* Nb2C (P-3m1), at 12 GPa: PET-OMAD-S (machine-learned potential) volume 13.1 Å³/atom
* NiSi2 (Fm-3m), -0.75% uniaxial strain along [001]: vdW-DF volume 14.3 Å³/atom; vs observed: unstrained NiSi2 (Fm-3m): volume 13.17 Å³/atom (diffraction)
* rock-salt NaBr (Fm-3m, #225): r2SCAN+D3(BJ) volume 25.6 Å³/atom; vs observed: volume 26.64 Å³/atom (diffraction)
* Ag2InSn (P4/mmm, #123): PBE volume 21.8 Å³/atom
* GaN, [0001] axis strained uniaxially by -3%: GFN1-xTB (tight binding) volume 12.7 Å³/atom; vs observed: unstrained GaN (P63mc): volume 11.52 Å³/atom (diffraction)
* wurtzite CdS: PBEsol volume 24.8 Å³/atom; vs observed: volume 25.12 Å³/atom (diffraction)
* SrCd2Sb2 (P-3m1, #164): AM05 volume 30.0 Å³/atom; vs observed: volume 30.04 Å³/atom (diffraction)
* NbTaMo (I4mm, #107): RPBE volume 17.6 Å³/atom
* TiNb2Al (P4/mmm): r2SCAN volume 17.0 Å³/atom
* rock-salt KBr, 6 GPa: PBE volume 29.4 Å³/atom; vs observed: KBr (Fm-3m) at ambient pressure: volume 35.94 Å³/atom (diffraction)
* beta-Sn (I41/amd, #141): PBEsol volume 26.9 Å³/atom; vs observed: volume 27.05 Å³/atom (diffraction)
* monoclinic ZrO2 (P21/c): PBEsol volume 11.6 Å³/atom; vs observed: volume 11.73 Å³/atom (298 K, diffraction)
* zinc-blende AlP (F-43m): MACE-MPA-0 (machine-learned potential) volume 20.7 Å³/atom
* CaNi2P2 (I4/mmm): PBE volume 14.4 Å³/atom
* Ti (P6/mmm): r2SCAN volume 17.0 Å³/atom; vs observed: Ti (P63/mmc): volume 17.64 Å³/atom (diffraction)
* galena (PbS): PBEsol volume 25.7 Å³/atom; vs observed: volume 26.15 Å³/atom (diffraction)
* GeSi3 (P3m1, #156), (0001) biaxial strain, ε = -2%: GFN1-xTB (tight binding) volume 21.9 Å³/atom
* ScCu2 (I4/mmm, #139): optB86b-vdW volume 14.9 Å³/atom
* 3C-SiC (F-43m, #216), [110] axis strained uniaxially by -2.4%: Tersoff (force field) volume 10.2 Å³/atom; vs observed: unstrained SiC (F-43m): volume 10.35 Å³/atom (diffraction)
* PbFBr (P4/nmm): PBEsol volume 21.6 Å³/atom; vs observed: volume 22.10 Å³/atom (diffraction)
* beta-HgS: LDA volume 24.8 Å³/atom; vs observed: volume 25.05 Å³/atom (diffraction)
* rock-salt CaS (Fm-3m): PBEsol volume 22.4 Å³/atom; vs observed: volume 23.03 Å³/atom (diffraction)
* hexagonal Li3P (P63/mmc, #194), (11-20) biaxial strain, ε = +1.5%: PBE volume 15.1 Å³/atom; vs observed: unstrained Li3P (P63/mmc): volume 14.63 Å³/atom (167 K, diffraction)
* ZnO, (0001) biaxial strain, ε = -0.5%: RPBE volume 12.6 Å³/atom; vs observed: unstrained ZnO (P63mc): volume 11.90 Å³/atom (293 K, diffraction)
* rock-salt CaSe, 6 GPa: revPBE+D3(BJ) volume 23.0 Å³/atom
* Sn7Si (P-43m): PET-OMAD-S (machine-learned potential) volume 32.7 Å³/atom
* Zr2Ni (I4/mcm, #140), 1.5 GPa: EAM (force field) volume 17.6 Å³/atom; vs observed: Zr2Ni (I4/mcm) at ambient pressure: volume 18.32 Å³/atom (diffraction)
* double perovskite Ba2InNbO6: r2SCAN volume 14.4 Å³/atom
* CsCl-type LuAu: PBE+D3(BJ) volume 21.3 Å³/atom; vs observed: volume 21.35 Å³/atom (diffraction)
* Na (Im-3m, #229): r2SCAN volume 37.7 Å³/atom; vs observed: volume 37.98 Å³/atom (78 K, diffraction)
* WC-type VN: PBEsol volume 8.3 Å³/atom; vs observed: VN (Fm-3m): volume 8.79 Å³/atom (diffraction)
* wurtzite ZnSe: LDA volume 21.4 Å³/atom; vs observed: volume 22.39 Å³/atom (diffraction)